* Cs3KCl4 (space group Pm-3m): PET-OMAD-S (machine-learned potential) formation energy -1.98 eV per atom
* ZnO (zinc monoxide) (space group #216), at a pressure of 6 GPa: PET-OMAD-S (machine-learned potential) compression modulus 169 GPa; vs expt.: ZnO (wurtzite, P63mc) at ambient pressure: bulk modulus 142.6 GPa
* zinc-blende CdS (space group F-43m), +2.25% biaxial strain in the (110) plane: Stillinger-Weber (force field) elastic strain energy 10.25 meV per atom, average of the two in-plane principal stresses (tension taken as positive) 2.865 GPa
* LiPF6 (lithium hexafluorophosphate) (space group #148): PBEsol length of lattice vector c 12.67 Å, calculated density 2.853 g/cc, nearest-neighbor distance averaged over all atoms 1.677 Å; vs expt.: a = 4.932, c = 12.65 Å (rhombohedral, hexagonal axes), density 2.84 g/cm³
* K4BeP2 (space group #166): PET-OMat-S (machine-learned potential) V/N 32.7 Å³/atom; vs expt.: volume 32.36 Å³/atom (diffraction)
* CaZn2Sb2 (space group #164), -1% (0001) biaxial strain: r2SCAN strain along the (0001) plane normal 0.627 %
* delafossite AgInO2 (space group R-3m), +1% biaxial strain in the (0001) plane, other dimensions held: CHGNet 0.3.0 (machine-learned potential) elastic strain energy 1.847 meV per atom, average of the two in-plane principal stresses (tension taken as positive) 1.887 GPa
* Nb2VCN2 (space group P-6m2): MACE-MPA-0 (machine-learned potential) (remark: without LO-TO splitting) top zone-centre optical mode 549 cm⁻¹